First-principles data

Formula & Space group & System & experiment & Theory & Result \\
\hline
orthorhombic Ni₉Co₃Fe₂Mn₂ & #25 & Au-on-Ni substitution (site 7 of 9), x_Au = 5.56% & - & DFT (r2SCAN) & a-axis length 3.572 Å; lattice parameter b 3.573 Å; cell length c 14.23 Å; mean distance between the dopant and its 12 nearest neighbours 2.576 Å; per-atom volume change ΔV/V0 2.530 % \\
chalcopyrite CdSiAs₂ & - & Hf-on-Cd substitution, 1 in every 10 substituted & - & DFT (r2SCAN) & a-axis length 5.919 Å; cell length c 10.97 Å; mean distance between the dopant and its 4 nearest neighbours 2.614 Å; per-atom volume change ΔV/V0 0.300 % \\
monoclinic Zn₂PtBa₂ & #12 & Au-on-Pt substitution, 1 in every 6 substituted & - & DFT (r2SCAN) & a-axis length 12.11 Å; lattice parameter b 4.411 Å; cell length c 12.29 Å; mean distance between the dopant and its 3 nearest neighbours 2.675 Å; per-atom volume change ΔV/V0 0.557 % \\
orthorhombic SnSr₂ & #62 & - & a = 8.401, b = 5.378, c = 10.078 Å (diffraction, on the paper's own axes), density 4.29 g/cm³ (NiSiTi type, X-ray diffraction) & DFT (r2SCAN) & a-axis length 8.463 Å; lattice parameter b 5.379 Å; cell length c 10.10 Å; ρ_calc 4.248 g cm⁻³; mean nearest-neighbour distance 3.382 Å; smallest interatomic separation 3.333 Å \\
tetragonal Zn₂HgMg₂Se₅ & #119 & - & - & DFT (r2SCAN) & a-axis length 4.142 Å; cell length c 29.62 Å \\
Nb4AsP3 & Pc & - & - & DFT (r2SCAN) & a-axis length 9.183 Å; lattice parameter b 4.766 Å; cell length c 6.239 Å \\
triclinic AlIn₅P₄Sb₂ & #1 & - & - & DFT (r2SCAN) & a-axis length 4.284 Å; lattice parameter b 7.409 Å; cell length c 11.33 Å \\
CoMn₂O₆ & - & nanosheet & - & hybrid DFT (HSE06) & a-axis length 2.834 Å; lattice parameter b 14.66 Å; thickness excluding van der Waals radii 1.879 Å \\
YAg5 & F-43m & In substituting for Ag (6-fold site), 1 in 20 & - & DFT (r2SCAN) & a-axis length 7.780 Å; mean distance between the dopant and its 6 nearest neighbours 2.765 Å; per-atom volume change ΔV/V0 0.959 % \\
triclinic BiGaS₂ & #2 & - & - & DFT-PBEsol & a-axis length 3.521 Å; lattice parameter b 6.165 Å; cell length c 8.445 Å; ρ_calc 6.410 g cm⁻³; mean nearest-neighbour distance 2.503 Å; average nearest-neighbor distance around Ga (CN = 6) 2.441 Å \\
monoclinic BiIn₂O₅ & #15 & Cl-on-O substitution (next to 2 Bi and 2 In), 1 in every 20 substituted & - & DFT (r2SCAN) & a-axis length 10.88 Å; lattice parameter b 5.840 Å; cell length c 7.944 Å; mean distance between the dopant and its 4 nearest neighbours 2.683 Å; per-atom volume change ΔV/V0 4.066 % \\
rhombohedral TaSi₇C₈ & #160 & N-on-C substitution (site 7 of 8), x_N = 3.12% & - & DFT (r2SCAN) & a-axis length 3.105 Å; cell length c 62.01 Å; mean distance between the dopant and its 4 nearest neighbours 1.945 Å; per-atom volume change ΔV/V0 -0.287 % \\
orthorhombic AlWO₄ & #65 & Lu-on-W substitution, 1 in every 4 substituted & - & DFT (r2SCAN) & a-axis length 6.416 Å; lattice parameter b 6.538 Å; cell length c 2.967 Å; mean distance between the dopant and its 6 nearest neighbours 2.136 Å; per-atom volume change ΔV/V0 4.772 % \\
trirutile Ta₂NiO₆ & - & Sc-on-Ta substitution, 1 in every 8 substituted & - & DFT (r2SCAN) & a-axis length 4.709 Å; cell length c 9.059 Å; mean distance between the dopant and its 6 nearest neighbours 2.094 Å; per-atom volume change ΔV/V0 -1.077 % \\
Zr4AuSnC2 & P-6m2 & Pd substituting for Au, 1 in 4 & - & DFT (r2SCAN) & a-axis length 3.353 Å; cell length c 14.34 Å; mean distance between the dopant and its 6 nearest neighbours 2.927 Å; per-atom volume change ΔV/V0 -0.560 % \\
Ca3STe2 & P63/mmc & - & - & hybrid DFT (HSE06) & a-axis length 4.294 Å; cell length c 22.07 Å \\